Calculated properties

Task: estimate the HISS result for InCd<sub>2</sub>AuS<sub>4</sub> (space group I-42m).
Answer: volume 24.4 Å³/atom

Task: estimate the DFT-PBEsol result for Al<sub>6</sub>As<sub>5</sub>Sb (space group C222) (at 1 gigapascals).
Answer: volume 23.6 Å³/atom

Task: estimate the PET-MAD-S 1.6 (machine-learned potential) result for LuSc3Hf2C4 (space group C2).
Answer: volume 15.6 Å³/atom

Q: What does DFT-HSE06 give for PbCdF<sub>6</sub> (space group R-3) (remark: doubtful: it relaxed to a cell whose proportions differ from the given one's by over 8%)?
A: The volume is 17.8 Å³/atom.

Task: estimate the DFT-r2SCAN result for cassiterite (stannic oxide) (+1.2% [100] uniaxial strain).
Answer: volume 12.1 Å³/atom
In the lab, unstrained SnO2 (P42/mnm) shows a volume of 11.92 Å³/atom (diffraction).

Q: What does DFT-r2SCAN give for AlLiK<sub>2</sub>H<sub>6</sub> (space group Fm-3m) (at 1.5 gigapascals)?
A: The volume is 11.3 Å³/atom.

Q: What does DFT-PBEsol give for InGa3N3As (space group P3m1)?
A: The volume is 14.9 Å³/atom.

Q: What does PBEsol0+SOC give for ThAgLiTl<sub>2</sub>O<sub>4</sub> (space group Cm)?
A: The volume is 18.8 Å³/atom.

Task: estimate the PET-MAD-S 1.6 (machine-learned potential) result for K<sub>3</sub>RbN<sub>4</sub>F<sub>2</sub> (space group Cm).
Answer: volume 19.1 Å³/atom

Task: estimate the HSE12s result for V<sub>2</sub>ZrScSb<sub>2</sub> (space group I4mm).
Answer: volume 19.1 Å³/atom

Q: What does DFT-HSE06 give for NiFeLaSi<sub>2</sub> (space group I-4m2)?
A: The volume is 16.0 Å³/atom.

Task: estimate the optB86b-vdW result for In2Ga2N3As (space group P3m1).
Answer: volume 16.3 Å³/atom

Q: What does PET-OMAD-S (machine-learned potential) give for LuAuGe (space group P63mc) (+1% uniaxial strain along [1-100])?
A: The volume is 19.5 Å³/atom.
Measurements on unstrained LuAuGe (P63mc) find a volume of 19.68 Å³/atom (diffraction).

Q: What does rMS-RPBEl give for NbTaN<sub>2</sub> (space group P-62m)?
A: The volume is 10.8 Å³/atom.

Q: What does HISS give for SnV (space group I4/mmm)?
A: The volume is 18.5 Å³/atom.

Task: estimate the DFT-PBEsol result for AlGaN<sub>2</sub> (space group Pmn2<sub>1</sub>).
Answer: volume 10.9 Å³/atom